NiPt6Al2 (Fmmm), (010) surface by r²SCAN => r2SCAN energy change on adsorption of H₂O without dissociation -0.35 eV
orthorhombic Ge₇O₁₆Si (Fmmm, #69) by r²SCAN => E_ST(h⁺) 0.26 eV, depth of the hole polaron level 1.16 eV
Ti2GeO6 (P42/mnm) by HSE => theoretical direct band gap 2.98 eV, theoretical E_g (with SOC) 2.98 eV
tetragonal germanium(IV) sulfide (I4̄2d, #122), P-for-S substitution by the study of a defect (r2SCAN+rVV10, along one configuration coordinate) => room-temperature spectral width of the acceptor emission 0.33 eV, Huang–Rhys parameter S of the defect center 8.3
triclinic Ba₄Mn₄O₂₈P₇Si (P1, #1) by r2SCAN+U => mean atomic volume 13.2 Å^3/atom
cubic C₄UZr₃ (I4₁32, #214) by r²SCAN (remark: the magnetic order is undecided) => magnetization M 0.03 Bohr magnetons per atom
rhombohedral Gd₃InO₆ (R3̄, #148) by r²SCAN => mean atomic volume 15.1 Å^3/atom
FeB-type lanthanum monosilicide by r2SCAN+rVV10 => theoretical energy band gap 0.00 eV; vs experiment: band gap = 0 eV (a metal, no gap)
CsCl-type nickel monoaluminide by r²SCAN => formation energy -0.68 eV per atom; vs experiment: formation enthalpy = -120 kJ/mol, or -0.623 eV per atom (give or take 0.041, by oxide melt solution calorimetry)
monoclinic MnPd₃Zn₂ (P2/m, #10), (0 0 1)-oriented surface by r²SCAN (remark: on (001), next to Pd and Zn) => H₂S dissociated-state energy with the fragments next to each other (r2SCAN meta-GGA) -0.50 eV
cubic F₆K₃Sc (Ia3̄, #206) by r²SCAN => density 2.48 g/cm3, E_hull (compound itself excluded from the hull) 41 meV per atom, energy of cohesion 4.71 eV per atom
BiAsSe3 (C2/m) by HSE => theoretical energy band gap 1.08 eV